Calculated properties

| Compound | Symmetry | Case | Functional | Remark | Result | observed |
|---|---|---|---|---|---|---|
| rutile-type WO2 | - | - | WC | - | DOS near EF (about ±0.2 eV) 0.295 states/eV per atom | - |
| MgCdZn2O4 | Amm2 | -1.2% biaxial strain in the (001) plane | HSE06@PBE | - | calculated bandgap energy 2.23 eV | - |
| rhombohedral LuLiCs2Cl6 | R-3m | +1.2% uniaxial strain along [11-20] | DFT-LDA | - | c 35.31 Å; crystallographic density Dx 4.209 g/cm^3; mean nearest-neighbor separation 2.686 Å; minimum distance from Cl to its nearest neighbors 2.410 Å; maximum first-shell Cl–neighbour separation r_max 2.607 Å; average strain perpendicular to the loading direction -0.340 % | - |
| monoclinic MoWS4 | Pm | +0.75% biaxial strain in the (001) plane | PBE+D3(BJ) | - | static dielectric constant ε0 12.6 | - |
| rhombohedral Zn3GeO4 | R3m | +0.5% biaxial strain in the (0001) plane | LAK | - | calculated minimum vertical band gap 1.243 eV | - |
| rhombohedral ZnHgS2 | R3m | +3% biaxial strain in the (0001) plane | DFT (PBE) | - | minimum optical phonon frequency ω_min at the Γ point (imaginary modes negative) 38.65 cm⁻¹ | - |
| VSn3S8 | P2/m | -0.8% uniaxial strain along [010] | r2SCAN meta-GGA | - | magnetization M 0.08 μB per atom | - |
| Sn3Se5Te | - | sheet, on the lattice of Mo3Se5Te | r2SCAN meta-GGA | - | DOS near EF (about ±0.2 eV) 0.421 states/eV per atom | - |
| orthorhombic PtMnTe2 | Imm2 | +1.2% biaxial strain in the (001) plane | DFT (PBEsol) | - | a 4.159 Å; lattice constant b 11.10 Å; c 7.400 Å; crystallographic density Dx 9.826 g/cm^3; mean nearest-neighbor separation 2.753 Å; minimum distance from Mn to its nearest neighbors 2.724 Å | - |
| cubic SiSb | Fm-3m | - | DFT (PBEsol) | - | DOS near EF (about ±0.2 eV) 0.426 states/eV per atom; mean Fermi velocity ⟨vF⟩ 14.29 10⁵ m/s; Hill shear modulus 47.26 GPa; Hill Young's modulus EH 118.8 GPa; ΔE (vs. P-6m2 phase) -315.7 meV atom⁻¹; isotropic Poisson ratio (VRH) 0.257 | - |
| BiSbSe3 | - | sheet, -1.2% biaxial strain in its plane | HSE06 hybrid DFT | doubtful | EA 4.83 eV | - |
| zincblende SnGe | - | - | DFT (PBEsol) | - | atomic volume 28.6 Å3/atom | - |
| tetragonal Al2WMn | P4/mmm | - | DFT (PBE) | - | calculated bandgap energy 0.00 eV | - |
| trigonal SnSr3Se | P3m1 | - | MACE-MPA-0 (machine-learned potential) | - | minimum optical phonon frequency ω_min at the Γ point (imaginary modes negative) 31.94 cm⁻¹ | - |
| hcp Hf | P6_3/mmc | - | DFT (PBEsol) | - | atomic volume 21.7 Å3/atom | volume 22.38 Å³/atom (diffraction) |
| orthorhombic Mo2S3Se | Pmc2_1 | - | PBE+D3(BJ) | - | ΔE vs. Pmm2 order -2.230 meV atom⁻¹ | - |
| trigonal Al3In2BN6 | P3m1 | on the lattice of Ga2Al3BN6 | HSE06 hybrid DFT | - | calculated bandgap energy 1.26 eV | - |
| rhombohedral BiSnFe2O6 | R3 | - | r2SCAN meta-GGA | - | magnetization M 0.07 μB per atom | - |
| W2Mo2S5Se3 | Cm | - | GFN1-xTB (tight binding) | - | mh* (harmonic average over directions) 1.011 mₑ | - |
| Sn5Ge4Si | Cm | - | revTPSS | - | calculated bandgap energy 0.00 eV | - |
| Ti2Fe3Ga | P63/mmc | on the lattice of Zr2Fe3Ga | DFT (PBE) | doubtful | calculated bandgap energy 0.00 eV | - |
| monoclinic ZrSi3O8 | C2 | +1.5% shear strain between [010] and [100] | HSE06@PBE | - | calculated minimum vertical band gap 6.963 eV | - |
| WMoTe4 | - | sheet, +0.75% uniaxial strain in its plane, at right angles to a shortest lattice vector | DFT (PBE) | - | ionization energy 4.78 eV | - |
| MgGe2O3 | P4mm | - | DFT-LDA | - | calculated minimum vertical band gap 1.495 eV | - |